Calculated properties

At the HSE06 level, calcite CaCO3 (R-3c) shows a calculated bandgap energy of 7.1 eV.

At the G0W0 from HSE06 level, cadmium germanium phosphide chalcopyrite (with r2SCAN cell and atomic positions) shows a calculated bandgap energy of 1.8 eV. Experimentally, CdGeP2 (I-42d) has a band gap of 1.72 eV.

At the vdW-DF2 level, tetragonal Li$_{2}$B$_{4}$O$_{7}$ (LTB) (I4$_{1}$cd, #110) shows a calculated bandgap energy of 5.5 eV. Measurements on it find an optical gap of 7.3 eV (absorption edge).

At the revPBE+D3 level, spinel mercury chromium selenide (remark: D3 may have made this false) shows a calculated bandgap energy of 0.0 eV. In the lab, it shows an optical gap of 0.44 eV (spinel, 78 K, optical measurements).

At the BLYP level, LiBaB9O15 (R-3c) shows a calculated bandgap energy of 5.6 eV.

At the revTPSS level, cubic BeTe (beryllium telluride) (F$\bar{4}$3m, #216) shows a calculated bandgap energy of 2.0 eV. Measurements on it find a band gap of 2.8 eV (indirect).

According to HSE06, corrected for spin-orbit coupling, PbSiO3 (P2/c) has a calculated bandgap energy of 4.1 eV.

At the revPBE level, vacancy-ordered double perovskite cesium tellurium bromide shows a calculated bandgap energy of 2.4 eV. Experimentally, it has an optical gap of 2.2 eV (optical).

According to r2SCAN+D3, ferberite (iron tungstate) (remark: D3 may have made this false) has a calculated bandgap energy of 0.5 eV.

According to r2SCANh, bixbyite indium(III) oxide has a calculated bandgap energy of 2.5 eV. As measured, it has an optical gap of 3.75 eV (direct, undoped).

According to revPBE+D3, orthorhombic zinc germanium nitride (Pna2$_{1}$, #33) has a calculated bandgap energy of 1.9 eV. Measurements on ZnGeN2 (Pna21) find a band gap of 3.2 eV.

According to LAK, ferroelectric LiTaO3 (R3c) has a calculated bandgap energy of 4.6 eV. Experimentally, LiTaO3 (R3c) has an optical gap of 4.7 eV (near-stoichiometric ferroelectric LiTaO3, UV-visible-NIR absorption).

At the HSE06 level, tetragonal EuSe$_{2}$ (europium diselenide) (I4/mcm, #140) (geometry optimized at the r²SCAN+rVV10 level) shows a calculated bandgap energy of 0.5 eV.

According to PBE0, rock-salt strontium oxide (Fm$\bar{3}$m, #225) has a calculated bandgap energy of 5.5 eV. When it is measured, the band gap is 6.0 eV.

At the HSE06, corrected for spin-orbit coupling level, alpha-potassium lutetium tungstate shows a calculated bandgap energy of 5.1 eV.

According to DD-RSH-CAM, monoclinic Bi$_{4}$Pb$_{7}$Se$_{13}$ (C2/m, #12) (geometry optimized at the r²SCAN+rVV10 level) (remark: without spin–orbit coupling, which may invert its bands) has a calculated bandgap energy of 0.8 eV. As measured, it has a band gap of 0.23 eV (diffuse reflectance).

According to G0W0 from HSE06, monoclinic SnCs$_{2}$P$_{2}$Se$_{6}$ (P2$_{1}$/c, #14) (geometry optimized at the r²SCAN+rVV10 level) has a calculated bandgap energy of 3.5 eV. In experiments on SnCs2P2Se6 (P21/c), the band gap is 2.06 eV (monoclinic).

At the r2SCAN0 level, villiaumite (sodium fluoride) shows a calculated bandgap energy of 10.1 eV. Measurements on it find a band gap of 11.5 eV (approximate).

According to B3LYP, monoclinic Cr$_{5}$TlSe$_{8}$ (C2/m, #12) has a calculated bandgap energy of 1.4 eV.

At the HSE06+D3 level, rhombohedral Tl$_{3}$AsSe$_{3}$ (thallium arsenic selenide) (R3m, #160) shows a calculated bandgap energy of 0.8 eV. Measurements on Tl3AsSe3 (R3m) find a band gap of 1.3 eV.

At the HSE06+D3 level, cubic Y$_{3}$Sc$_{2}$Al$_{3}$O$_{12}$ (yttrium scandium aluminum garnet) (Ia$\bar{3}$d, #230) shows a calculated bandgap energy of 6.2 eV. Experimentally, it has a band gap of 6.0 eV (garnet, 298 K).

At the r2SCAN0 level, cubic NiDySb (F$\bar{4}$3m, #216) (remark: 4f levels left out) shows a calculated bandgap energy of 1.1 eV. Experiment gives NiDySb (F-43m) a band gap of 0.13 eV (quoted experiment).

At the HSEsol level, tetragonal thallium indium diselenide (I4/mcm, #140) shows a calculated bandgap energy of 0.9 eV. As measured, TlInSe2 (I4/mcm) has a band gap of 1.2 eV (indirect).

According to rev-vdW-DF2, ilmenite nickel(II) titanate (R$\bar{3}$, #148) has a calculated bandgap energy of 1.1 eV.